Simulation summary

| formula | symmetry | system | lab value | theory | remark | result |
|---|---|---|---|---|---|---|
| NaBiZrTiO6 | Cm | - | - | GGA-PBEsol | doubtful | directionally averaged hole effective mass (harmonic mean) 1.700 m_e |
| ordered Sn0.5Ge0.25Si0.25 | P3m1 | - | - | r²SCAN | - | density of states N(E) averaged over approximately EF ± 0.2 eV 0.198 states/eV per atom; avg. Fermi velocity vF 4.247 10⁵ m/s |
| PbSn4Te5 | I4/mmm | (110) face, 12.9 Å thin film | - | PET-MAD-S 1.6 (machine-learned potential) | - | specific surface energy 0.16 J m-2 |
| ordered GaTe0.5Se0.5 | P3m1 | atomically thin sheet, 1 monolayer | - | PBE+D3(BJ) | doubtful | electron affinity 3.80 eV |
| Co4Mn3WP4 | Pm | - | - | GGA-PBE | - | formation energy from the elements -0.60 eV/atom |
| Zr4Ru2N | Fd-3m | W at the Zr position (W_Zr) (6-fold site), 1 in every 16 substituted | - | GGA-PBEsol | doubtful | ΔE_sub 0.77 eV |
| La3Sn7 | Cmmm | - | a = 4.592, b = 26.19, c = 4.681 Å (293 K, diffraction, on the paper's own axes) | DFT-LDA | - | cell length a 4.527 Å; cell length b 25.57 Å; lattice constant c 4.616 Å; ρ 7.754 g cm⁻³; mean nearest-neighbor separation 3.191 Å; shortest interatomic distance 3.021 Å |
| ThCr2Si2-type BaPd2As2 | I4/mmm | - | - | r²SCAN | doubtful: the average over energy may be far from the value at the Fermi level itself, and can even change the other way | density of states N(E) averaged over approximately EF ± 0.4 eV 0.491 states/eV per atom |
| ordered Mg0.5Zn0.5Se | P3m1 | - | - | PBE0@PBE | - | calculated band gap 3.40 eV |
| rutile germanium dioxide | P42/mnm | (101) face, 9.6 Å thin film | - | HSE06@PBE | - | E_vac − E_VBM 8.86 eV |
| HfSnSiGeO8 | I-4m2 | neutral vacancy on the O sublattice (V_O) (3-fold site), 24 atoms per supercell, pure elements as reference | - | GGA-PBEsol | - | defect formation enthalpy ΔHf 3.52 eV |
| 3C-aluminum nitride | - | Ge at the N position (Ge_N), 1 in every 16 substituted | - | GGA-PBEsol | - | cell spin magnetic moment 0.999 μ_B; maximum spin magnetic moment on a single atom 0.283 μ_B |
| TaNb2C3 | Immm | (010) face, 6.7 Å thin film | - | GGA-PBEsol | - | work function 3.56 eV |
| CdZnCl2Br2 | Cm | sheet, 1 layer | - | PBE0@PBE | - | calculated band gap 5.54 eV |
| ordered Hf0.75Zr0.25Se2 | P2/m | atomically thin sheet, 2 layers thick | - | GGA-PBEsol | - | electron affinity 5.19 eV |
| Pt6SeS5Te6 | P31m | - | - | r2SCAN+D3(BJ) | - | ρ 9.485 g cm⁻³; mean nearest-neighbor separation 2.561 Å; cell length a 6.635 Å; lattice constant c 9.990 Å; mean S–neighbor distance (3 nearest neighbors) 2.467 Å; mean Se–neighbor distance (3 nearest neighbors) 2.553 Å |
| SnSiTe | P4/nmm | P at the Te position (P_Te), 1 in every 8 substituted | - | r2SCAN+rVV10 | - | cell length a 3.695 Å; lattice constant c 10.75 Å; avg. dopant–NN distance (4 neighbors) 2.713 Å; ΔV/V (per-atom volumes) -2.131 % |
| CaCdF4 | R-3m | neutral vacancy on the F sublattice (V_F) (next to 3 Ca and 1 Cd), 24 atoms per supercell, pure elements as reference | - | GGA-PBEsol | - | defect formation enthalpy ΔHf 5.23 eV |
| Ta3WN4 | P-6m2 | Mo at the Ta position (Mo_Ta) (site 2 of 2), 1 in every 12 substituted | - | AM05 | doubtful: it includes the strain energy of another functional's geometry | ΔE_sub 1.63 eV |
| zinc oxide | - | (110) slab, roughly 10 Å in thickness, outermost Zn sites occupied by Ni | - | GGA-PBE | - | electron affinity 5.00 eV |
| HfZrNbN3 | Imm2 | neutral Nb-on-Hf antisite (Nb_Hf), simulation box of 30 atoms | - | GGA-PBE | - | density of states N(E) averaged over approximately EF ± 0.4 eV 0.347 states/eV per atom |
| Ga3AsN2 | Cmc21 | (010) face, 8.9 Å thin film | - | WC | doubtful: it includes the strain energy of another functional's geometry | specific surface energy 1.16 J m-2 |
| iron | Fd-3m | - | Fe (α, Im-3m): density = 7.87 g/cm³ | GGA-PBE | - | cell length a 6.636 Å; ρ 7.614 g cm⁻³; mean nearest-neighbor separation 2.481 Å; shortest interatomic distance 2.346 Å |
| Co5Ni | P2/m | (001) face, 18.0 Å thin film | - | GGA-PBEsol | - | calculated band gap 0.00 eV |
| Cd2GaTaP4 | Pmm2 | Ge at the Ga position (Ge_Ga), 1 in every 4 substituted | - | GGA-PBEsol | doubtful: the moment doesn't fit the electron count, so bands are partly filled on this k-mesh | cell spin magnetic moment 0.830 μ_B; maximum spin magnetic moment on a single atom 0.112 μ_B |
| W2MoS6 | Cm | atomically thin sheet, 1 monolayer | - | HSE06@PBE | - | calculated min. direct gap 2.290 eV |
| hexagonal niobium diboride | - | Zr at the Nb position (Zr_Nb), 1 in every 8 substituted | - | GGA-PBEsol | - | ΔE_sub -0.87 eV |
| ordered Ba2Zr0.5Ti0.5SnO6 | I4/mmm | - | - | SevenNet-l3i5 (machine-learned potential) | - | Voigt–Reuss–Hill shear modulus 91.62 GPa; aggregate Young's modulus Y (VRH) 227.7 GPa; maximum phonon frequency at Γ (simulation cell) 730.6 1/cm; Ba2TiSnO6–Ba2ZrSnO6 mixing energy (P4/mmm endmembers as reference) -2.682 meV/atom; VRH Poisson's ratio 0.243; aggregate compressional wave velocity VP 6.475 km/s |
| ordered In0.75Ga0.25Se0.75S0.25 | P3m1 | Sb at the Se position (Sb_Se) (site 1 of 3), 1 in every 12 substituted | - | PBE+D3 | doubtful: it includes the strain energy of another functional's geometry | ΔE_sub 2.07 eV |
| ordered Sc0.8In0.2N | R-3m | neutral O in an interstitial position (O_i), 30 atoms per supercell, pure elements as reference | - | MACE-MPA-0 (machine-learned potential) | - | defect formation enthalpy ΔHf 0.25 eV |
| ordered Hf0.5Ti0.5GeSi | F222 | - | - | GGA-PBEsol | - | density of states N(E) averaged over approximately EF ± 0.4 eV 0.335 states/eV per atom |
| SiC | R-3m | - | SiC (phase not stated): density = 3.2 g/cm³ (fibre) | GGA-PBE | - | cell length a 3.101 Å; lattice constant c 16.03 Å; ρ 2.992 g cm⁻³; mean nearest-neighbor separation 1.762 Å; shortest interatomic distance 1.611 Å |